formula & space group & system & experiment & theory & remark & result \\
\hline
ZnInAl3 & Cm & - & - & r²SCAN & - & cell volume per atom 19.3 Å^3/atom \\
lithium azide & C2/m, no. 12 & - & - & LDA & - & cell volume per atom 9.9 Å^3/atom \\
La$_{3}$Mg$_{2}$Ga & P$\bar{3}$m1, no. 164 & using the La$_{3}$In$_{2}$Ga cell parameters & - & HSE06 & - & frequency of the lowest Γ-point optical mode (negative values denote imaginary frequencies) 57.10 cm^-1 \\
Ba$_{2}$Sr$_{2}$SSe$_{3}$ & Pmmm, no. 47 & - & - & HSE06 & - & theoretical E$_{gap}$ 2.99 eV \\
Li2TaNbO6 & P1 & - & - & DD-r2SCANH & - & theoretical E$_{gap}$ 6.61 eV \\
Ta2Co2Ir3Rh & Fmmm & - & - & PBEsol & - & average DOS within approximately ±0.2 eV of the Fermi level 0.564 states/eV per atom; polycrystalline shear modulus in the Voigt-Reuss-Hill approximation 185.4 GPa; isotropic Young's modulus in the Voigt–Reuss–Hill (VRH) scheme 464.9 GPa; Poisson's ratio (Hill) 0.254; speed of sound (longitudinal, polycrystalline) 5.648 km s⁻¹; polycrystalline transverse sound velocity 3.243 km s⁻¹ \\
LaCu2GeSi & I4mm & - & - & AM05 & - & average DOS within approximately ±0.2 eV of the Fermi level 0.281 states/eV per atom \\
NbTa$_{3}$Si$_{2}$ & Fmm2, no. 42 & - & - & PET-OMat-S (machine-learned potential) & - & enthalpy of formation -0.57 eV/atom \\
YMgLa$_{2}$ & Fm$\bar{3}$m, no. 225 & - & - & optB88-vdW & - & cell volume per atom 32.3 Å^3/atom \\
Hf2PdSb3 & P-4m2 & - & - & HSE06 & - & frequency of the lowest Γ-point optical mode (negative values denote imaginary frequencies) 49.16 cm^-1 \\
MnFe$_{2}$Al$_{3}$ & P4/mmm, no. 123 & under an applied pressure of 4 GPa & - & PBEsol+DMFT & - & largest lasting magnetic moment of any d shell in the paramagnetic regime 2.047 μ_B; max. instantaneous d moment 2.606 μ_B \\
Ge2N2O & Cmc21 & +1% uniaxial strain along [010] & - & HISS & - & theoretical E$_{g}$^dir 5.500 eV \\
Co3PdN & Pm-3m & - & Co3PdN (Pm-3m): ordered moment 1.2 μB (film, for Co, magnetometry) & r²SCAN & - & average DOS within approximately ±0.2 eV of the Fermi level 0.671 states/eV per atom; spin polarisation near the Fermi level -78.97 %; maximum site-projected spin moment 1.796 μ_B \\
TiNbCoAl$_{5}$ & P4/mmm, no. 123 & - & - & vdW-DF-C09 & - & average DOS within approximately ±0.2 eV of the Fermi level 0.655 states/eV per atom \\
Zn$_{2}$TeSe & Cm, no. 8 & - & - & HSE12 & - & cell volume per atom 30.8 Å^3/atom \\
ZrAgAl & Amm2, no. 38 & - & - & HSE06 & - & cell volume per atom 18.7 Å^3/atom \\
CaPdGa$_{2}$Pb & I4mm, no. 107 & - & - & HSE03 & - & cell volume per atom 22.2 Å^3/atom \\
monoclinic yttrium(III) oxide & C2/m, no. 12 & [100], [010] shear strain component = +1.12% & - & SOGGA & - & E(ε) − E(0) 0.512 meV/atom; shear stress τ 1.089 GPa \\
MgGa3 & P4/mmm & - & - & PET-OMAD-S (machine-learned potential) & - & cell volume per atom 17.7 Å^3/atom \\
fluorite-type yttrium dihydride & - & - & - & WC & - & average DOS within approximately ±0.4 eV of the Fermi level 0.227 states/eV per atom \\
CsRbPdH$_{4}$ & Pmmm, no. 47 & - & - & WC & - & enthalpy of formation -0.29 eV/atom \\
FeGa2Se4 & P-42m & - & - & r2SCAN+SOC & not the ground state & maximum site-projected spin moment 3.404 μ_B; magnitude of the largest atomic orbital magnetic moment 0.072 μ_B \\
KPS & P2$_{1}$/m, no. 11 & - & - & WC & - & theoretical E$_{gap}$ 0.27 eV \\
Ca$_{2}$TaNO$_{3}$ & Cmcm, no. 63 & - & - & PBEsol & - & theoretical E$_{g}$^dir 0.985 eV \\
Ba$_{2}$SrNBi & P4/mmm, no. 123 & - & - & r²SCAN & - & cell volume per atom 32.4 Å^3/atom \\
AlBiO$_{3}$ & C2/m, no. 12 & - & - & MACE-MPA-0 (machine-learned potential) & - & cell volume per atom 12.7 Å^3/atom \\
barium tritelluride & Cmcm, no. 63 & - & - & r²SCAN & - & volumetric mass density 5.173 g cm⁻³; average distance from each atom to its closest neighbor 2.957 Å; cell parameter a 9.423 Å; lattice parameter b 11.21 Å; unit-cell edge length c 6.322 Å; first-shell ⟨d⟩ at the Te site 2.756 Å \\
barium manganate(V) & R$\bar{3}$m, no. 166 & - & volume 15.53 Å³/atom (295 K, diffraction) & r²SCAN & - & cell volume per atom 15.6 Å^3/atom \\
Ga$_{2}$Al$_{3}$P$_{4}$As & Imm2, no. 44 & - & - & PBEsol & doubtful & m$_{e}$* 0.37 m_e \\
Mg$_{2}$NiO$_{3}$ & Immm, no. 71 & uniaxially strained by -1.5% along [100] & - & HSE06 & - & largest Mg–ligand distance in the first coordination shell 2.103 Å; average lateral strain 0.323 % \\
Cd2Zn3S2Se3 & R3m & - & - & rev-vdW-DF2 & - & theoretical E$_{gap}$ 0.58 eV \\
In$_{4}$Al$_{2}$NSbAs$_{4}$ & Pm, no. 6 & uniaxially strained by +1.5% along [100] & - & r²SCAN & - & largest N–ligand distance in the first coordination shell 2.336 Å; average lateral strain -0.406 % \\